First-principles data

- CaAl2HfO6 [P4/mmm]: MACE-MPA-0+D3(BJ) (machine-learned potential) formation energy -3.2 eV per atom
- MoWS6 [P4mm]: r²SCAN (remark: doubtful: it includes the strain energy of another functional's geometry) formation energy -0.1 eV per atom
- Pt [Fm-3m, #225]: GGA-PBE bulk modulus 246 GPa [experiment: bulk modulus = 277 GPa (isothermal)]
- Pb5C3Ge2 [P3m1]: WC formation energy 1.1 eV per atom
- In₃BP₄ [P-43m, #215]: GGA-PBE Poisson's ratio (Hill average) 0.274, Vickers hardness (empirical estimate) 5.972 GPa, longitudinal speed of sound in a polycrystal 5.297 km/s, transverse speed of sound in a polycrystal 2.958 km/s, elastic Debye temperature 349.9 K
- HfSi4C5 [I-4m2]: GFN1-xTB (tight binding) (remark: doubtful: the cell is unstable against strain in DFT) elastic constant C44 29.17 GPa, Poisson's ratio (Hill average) 0.350, longitudinal speed of sound in a polycrystal 7.266 km/s, transverse speed of sound in a polycrystal 3.494 km/s, elastic Debye temperature 507.4 K
- InNbC2 [P63mc]: RPBE (remark: without LO-TO splitting) highest zone-center phonon frequency 802 cm⁻¹
- PdSi [F-43m, #216]: GGA-PBEsol density 5.713 g/cm³, mean distance to the nearest neighbour 2.333 Å, lattice constant a 5.387 Å, shortest distance from Pd to another atom 2.333 Å [experiment: PdSi (MnP type, Pnma): density = 7.693 g/cm³ (X-ray density)]
- SnPtS₄ [P3m1, #156], (0001) in-plane biaxial strain of +0.8%: DFT-LDA mean electron effective mass 0.53 electron masses
- stannite Cu₂HgSiTe₄ [I-42m, #121]: revPBE+D3(BJ) (remark: doubtful: it includes the strain energy of another functional's geometry) formation energy 0.0 eV per atom
- Ga₂AlN₃ [R3, #146]: PET-OMat-S+D3(BJ) (machine-learned potential) volume 11 Å³ per atom
- rock-salt HfC [Fm-3m, #225], +1% biaxial strain in (110), no Poisson relaxation: WC density of states within about 0.2 eV of the Fermi level 0.145 states/eV per atom
- ordered Mo₀.₅W₀.₅Se₂, freestanding sheet: GGA-PBE calculated smallest direct gap 1.595 eV
- wurtzite AlAs [P63mc], -2.4% uniaxial strain along [11-20]: HSE06@PBE calculated smallest direct gap 2.483 eV [experiment: unstrained AlAs (zincblende, F-43m): smallest direct gap = 2.95 eV (300 K)]
- ordered Ba₀.₅Sr₀.₅CaSn [Pmn2₁, #31], shear strain of +3.6% between the [001] and [100] directions: GGA-PBEsol (remark: doubtful: the gap is so narrow that the bands may be inverted) mean electron effective mass 0.19 electron masses
- Cu₁₅Al₄ [P4/mmm, #123], (001) in-plane biaxial strain of -3%: r²SCAN volume 12 Å³ per atom
- FePd [R-3m, #166]: GGA-PBEsol net magnetic moment 1.6 μB per atom [experiment: Fe0.5Pd0.5 (alloy, Fm-3m): saturation moment per atom = 1.586 μB]
- W [Im-3m, #229], (001) in-plane biaxial strain of -2%: PET-OMat-S (machine-learned potential) volume 16 Å³ per atom [experiment: unstrained W (Im-3m): volume = 15.85 Å³/atom (diffraction)]
- Pd₂AgAu [Fm-3m, #225]: PET-OMat-S (machine-learned potential) elastic constant C11 130.5 GPa, elastic constant C12 131.0 GPa, elastic constant C44 79.80 GPa
- Ba₃Fe₂O₆ [I4/mmm, #139]: PBE+U net magnetic moment 0.0 μB per atom
- WGe₂ [I4/mmm, #139], at a pressure of 3 GPa: GGA-PBEsol volume 15 Å³ per atom
- ordered Ta₀.₅Nb₀.₅WO₄ [Cmm2, #35], (010) in-plane biaxial strain of -1%: r²SCAN volume 11 Å³ per atom
- CoFeB₂ [Amm2, #38]: SevenNet-l3i5 (machine-learned potential) shear modulus (Hill average) 95.04 GPa, Young's modulus (Hill average) 256.0 GPa, Poisson's ratio (Hill average) 0.347, longitudinal speed of sound in a polycrystal 7.502 km/s, transverse speed of sound in a polycrystal 3.635 km/s, elastic Debye temperature 611.4 K
- ordered Mg₀.₅Zn₀.₅O [P3m1, #156], -2.4% [11-20] uniaxial strain: GLLB-SC calculated smallest direct gap 3.807 eV [experiment: Mg0.5Zn0.5O (alloy, P63mc): band gap = 4.5 eV (film)]